At the rVV10+SOC level, VCrB<sub>4</sub> (space group Pmma) (on the lattice of VWB4) shows a density of states N(E) averaged over approximately E<sub>F</sub> ± 0.4 eV of 0.544 states/eV per atom, a largest on-site spin moment of 1.515 μ_B and a maximum on-site orbital magnetic moment (absolute value) of 0.023 μ_B.
At the r2SCAN level, HfNiGa (space group P-62m) (+1.5% biaxial strain in the (0001) plane) shows a strain perpendicular to the (0001) plane of -1.482 %.
At the rVV10 level, Ne (space group Im-3m) (+1% biaxial strain in the (001) plane) shows an electron effective mass of 0.75 mₑ. As measured, unstrained Ne (solid, Fm-3m) has an electron mass of 0.5 m_e (from Wannier series of Xe impurity, impurity exciton spectra).
According to r2SCAN, Hf2CoCu3Al2 (space group P3m1) has a cell volume per atom of 14.7 Å3/atom.
At the PBEsol level, In3Sc2N5 (space group C2/m) (+1% uniaxial strain along [001]) shows a cell volume per atom of 12.1 Å3/atom.
According to r²SCAN+D3(BJ), C<sub>6</sub>H<sub>6</sub>BFO<sub>2</sub> (space group P2<sub>1</sub>/c) (+2% biaxial strain in the (010) plane) has a cell volume per atom of 9.6 Å3/atom. Experiment gives unstrained C6H6BFO2 (P21/c) a volume of 9.74 Å³/atom (100 K, diffraction).
According to SevenNet-0 (machine-learned potential), Co<sub>5</sub>RuCu (space group I4mm) has a formation energy per atom of 0.11 eV per atom.
At the MACE-MPA-0 (machine-learned potential) level, PbZrSn<sub>2</sub>O<sub>7</sub> (space group P2<sub>1</sub>/m) shows a formation energy per atom of -2.13 eV per atom.
At the rVV10 level, C<sub>4</sub>H<sub>10</sub>Se (space group P1) shows an electron effective mass of 0.93 mₑ.
At the HSE06 level, Co4Ga (space group I4/m) shows a density of states N(E) averaged over approximately E<sub>F</sub> ± 0.2 eV of 0.290 states/eV per atom, a spin polarization near the Fermi level of -23.89 % and a largest on-site spin moment of 1.767 μ_B.
At the r2SCAN level, Au<sub>6</sub>InSb (space group I4/mmm) (remark: without LO-TO splitting) shows an ω<sub>max</sub>(Γ) of 160 cm-1.
At the mBEEF level, Li8Sn (space group I4/mmm) shows a formation energy per atom of -0.20 eV per atom.
At the PBEsol level, Co3CuNi4 (space group Cm) (+1.5% biaxial strain in the (001) plane) shows a density of states N(E) averaged over approximately E<sub>F</sub> ± 0.2 eV of 1.164 states/eV per atom, a spin polarization near the Fermi level of -71.77 %, a largest on-site spin moment of 1.740 μ_B, an E<sub>strained</sub> − E<sub>unstrained</sub> of 6.480 meV/atom and a mean in-plane stress σ<sub>∥</sub> (positive = tensile) of 6.332 GPa.
According to LDA, Be3HgS4 (space group P-43m) has a calculated bandgap energy of 2.37 eV.
At the r2SCAN level, wolframite-type MnMoO4 (space group P2/c) (-2.25% biaxial strain in the (001) plane) (remark: doubtful) shows a min. Mo–1NN distance of 1.793 Å and a distance from Mo to its farthest first-shell neighbor of 2.147 Å.
At the PBEsol level, Co<sub>2</sub>AgCu (space group R-3m) (spins 90° spiral) shows a net magnetic moment μ of 0.00 μB per atom.
At the SevenNet-l3i5 (machine-learned potential) level, LaCuAg<sub>3</sub>Si<sub>2</sub> (space group Amm2) shows a formation energy per atom of -0.32 eV per atom.
According to r²SCAN+D3(BJ), ZrTaI6 (space group P-31m) (remark: doubtful: the cells may be in different spin or electronic states, so their differences needn't come from the stated change) has a crystallographic density D<sub>x</sub> of 5.931 g/cm^3, an average nearest-neighbor distance of 2.845 Å, a length of lattice vector a of 7.289 Å, a c of 6.290 Å and a Ta-site bond length averaged over the 6 nearest neighbours of 2.838 Å.
According to SCAN0, MgCdZnSe3 (space group P63mc) (at 3 GPa) has a calculated bandgap energy of 3.17 eV.
According to SevenNet-0 (machine-learned potential), La<sub>2</sub>AuHgSi<sub>2</sub> (space group P-6m2) has a formation energy per atom of -0.70 eV per atom.
At the HSE06+D3 level, C<sub>26</sub>H<sub>18</sub>Se<sub>2</sub> (space group P-1) (at 2 GPa) shows a length of lattice vector a of 9.655 Å, a lattice constant b of 10.09 Å, a c of 10.52 Å, a crystallographic density D<sub>x</sub> of 1.867 g/cm^3, an average nearest-neighbor distance of 1.169 Å and a min. H–1NN distance of 1.078 Å. In the lab, C26H18Se2 (P-1) shows a = 10.598, b = 11.575, c = 9.947 Å (single crystal, 292.2 K, single-crystal X-ray diffraction, on the paper's own axes).
At the r²SCAN+D3(BJ) level, C<sub>22</sub>H<sub>12</sub>S<sub>2</sub> (space group P2<sub>1</sub>) (at 2 GPa) shows a calculated bandgap energy of 1.42 eV.
According to AM05, Ti<sub>4</sub>GaC<sub>2</sub>S (space group P-6m2) has a density of states N(E) averaged over approximately E<sub>F</sub> ± 0.2 eV of 0.290 states/eV per atom.
According to BEEF-vdW, V<sub>3</sub>PdN (space group Pm-3m) has a bulk modulus K of 223 GPa.
At the evGW@r²SCAN level, RbHg<sub>2</sub>GaTe<sub>4</sub> (space group I222) shows a calculated bandgap energy of 2.42 eV.
According to r2SCAN, AgAlSeSO<sub>8</sub> (space group C2/m) (C2/m order with 100% unlike pairs) has a formation energy per atom of -1.47 eV per atom.
According to r2SCAN, SrRhAg<sub>2</sub>F<sub>8</sub> (space group I-4m2) has a length of lattice vector a of 5.501 Å, a c of 10.79 Å, a crystallographic density D<sub>x</sub> of 5.677 g/cm^3, an average nearest-neighbor distance of 2.207 Å, a min. Sr–1NN distance of 2.468 Å and a distance from Sr to its farthest first-shell neighbor of 2.468 Å.
At the SevenNet-0 (machine-learned potential) level, TaNb<sub>2</sub>Co<sub>2</sub>Al<sub>7</sub> (space group Cm) (remark: without LO-TO splitting) shows an ω<sub>max</sub>(Γ) of 373 cm-1.
According to LAK, Ba<sub>2</sub>MgAg<sub>3</sub>Sn<sub>4</sub> (space group P-4m2) (remark: doubtful: it includes the strain energy of another functional's geometry) has a formation energy per atom of -0.30 eV per atom.
According to r2SCAN, TaCo<sub>2</sub> (space group Cmcm) has a crystallographic density D<sub>x</sub> of 13.21 g/cm^3, an average nearest-neighbor distance of 2.513 Å, a length of lattice vector a of 3.562 Å, a lattice constant b of 11.41 Å, a c of 3.696 Å and a Co-site bond length averaged over the 12 nearest neighbours of 2.598 Å. In the lab, TaCo2 (α, MgZn2 type, P63/mmc) shows a density of 12.73 g/cm³ (X-ray density, X-ray diffraction).
At the HSE06 level, UNi<sub>4</sub>Al (space group F-43m) (remark: without LO-TO splitting) shows an ω<sub>max</sub>(Γ) of 386 cm-1.
At the HSE06+D3(BJ) level, NbMo<sub>3</sub>Se<sub>6</sub>Te<sub>2</sub> (space group P3m1) (at 2 GPa) shows a calculated bandgap energy of 0.00 eV.